NiMgO2 in Pmmm, orthorhombic (-4.5% strain along [001], no Poisson relaxation) was studied in AM05, where its net spin moment equals 0.00 μB/atom. Within r²SCAN-L, Gd2BaO3 in P-3m1, trigonal (remark: not the ground state) is found to have a net spin moment of 2.27 μB/atom. HgMn2Mg3S6 in P3m1, trigonal was studied in B3PW91 (remark: not the ground state), where its net spin moment equals 0.83 μB/atom. Within PBEsol+SOC, Ti3Mg2 in R-3m is found to have a net spin moment of 0.43 μB/atom. Within r²SCAN+D3(BJ)-ATM, V2ZrN3 in R32, rhombohedral (with the lattice vectors of ZrNb2N3) is found to have a net spin moment of 0.17 μB/atom. PtFe7 in Im-3m, cubic was studied in HSE06, where its net spin moment equals 2.59 μB/atom. Within PBEsol, InVO3 in R-3, rhombohedral is found to have a net spin moment of 0.40 μB/atom. FeIrCaGe2 in F222, orthorhombic was studied in PBEsol (remark: doubtful: it relaxed to a cell whose proportions differ from the given one's by over 8%), where its net spin moment equals 0.16 μB/atom. Within HSE06, Cu4Ti3 in I4/mmm, tetragonal (ε_biax = +1% in the (001) plane) is found to have a net spin moment of 0.08 μB/atom. MnS2 in R-3m, rhombohedral was studied in N12, where its net spin moment equals 0.98 μB/atom. Co5Mo in P-62m, hexagonal was studied in HSE06, where its net spin moment equals 1.49 μB/atom. Within HISS, Mg2TaTi in P4/mmm, tetragonal (with the lattice vectors of TiTaIn2) is found to have a net spin moment of 0.49 μB/atom. Pd2Mn in Immm, orthorhombic was studied in PBEsol (remark: not the ground state), where its net spin moment equals 1.45 μB/atom. FeCo2Si in Fm-3m, cubic (under uniaxial strain of -2.4% in the [001] direction) was studied in HSEsol, where its net spin moment equals 1.50 μB/atom. Experiment gives unstrained FeCo2Si (Heusler L2_1, Fm-3m) a saturation moment per atom of 1.5 μB (low temperature magnetometry). Within HSE06, CdNiSnSe4 in I-4 (remark: not the ground state) is found to have a net spin moment of 0.29 μB/atom. RuVF6 in R-3, rhombohedral was studied in PBEsol, where its net spin moment equals 0.12 μB/atom.